| Compound | Symmetry | Case | expt. | Theory | Remark | Result |
|---|---|---|---|---|---|---|
| strontium dicarbide | P-1, #2 | started as P-1 (form 1) | SrC2 (I4/mmm): formation enthalpy = -18 kcal/mol (298 K) | GGA-PBEsol | - | formation energy per atom 0.08 eV per atom |
| Cd₃Hg₂STe₄ | R3m, #160 | - | - | r²SCAN | - | GH 14.10 GPa; Young's modulus E in the Hill approximation 38.11 GPa; stiffness matrix element C11 65.88 GPa; stiffness matrix element C12 32.90 GPa; stiffness matrix element C13 28.91 GPa |
| indium(III) antimonide | P-6m2, #187 | on the lattice of InBi | - | GGA-PBEsol | - | electronic DOS in a window of about ±0.2 eV centered on the Fermi energy 0.561 states/eV per atom; Fermi-surface average of vF 9.538 10⁵ m/s |
| Ga₃B₃As₄Bi₂ | P3m1, #156 | - | - | LDA | doubtful: it includes the strain energy of another functional's geometry | formation energy per atom 0.27 eV per atom |
| GeSb₄Se₇ | P-3m1, #164 | +0.5% uniaxial strain along [1-100] | - | rev-vdW-DF2 | - | atomic volume 26.3 A^3/atom |
| AgGa₃AsPSe₂ | P1, #1 | - | - | GGA-PBEsol | - | atomic volume 22.8 A^3/atom |
| VMnCo₄Ga₂ intermetallic | R3m, #160 | R3m order with 75% unlike pairs | - | GGA-PBEsol | - | atomic volume 11.4 A^3/atom |
| Sr₂ZrPbO₆ (strontium zirconium lead oxide) | C2/m, #12 | - | - | SOGGA11 | - | electron effective mass 0.41 m_0 |
| PtV₂S₆ (platinum vanadium sulfide) | C2/m, #12 | - | - | HSE06+D3(BJ) | doubtful: it includes the strain energy of another functional's geometry | formation energy per atom -0.83 eV per atom |
| 1T-Lu₂CCl₂ | - | - | - | mBEEF | doubtful: it includes the strain energy of another functional's geometry | formation energy per atom -1.73 eV per atom |
| MnCoSi | I4mm | on the lattice of MnCoGe | unstrained MnCoSi (Pnma): ordered moment = 2.6 μB (for Mn, at 4.2 K, by neutron diffraction) | WC | - | electronic DOS in a window of about ±0.2 eV centered on the Fermi energy 0.748 states/eV per atom; Fermi-surface average of vF 2.731 10⁵ m/s; spin polarisation of the electronic states near the Fermi level -12.08 %; maximum local spin moment 2.105 Bohr magnetons |
| W4S4Te3Se | Cm | - | - | r²SCAN+D3(BJ) | - | calculated smallest direct gap 0.228 eV |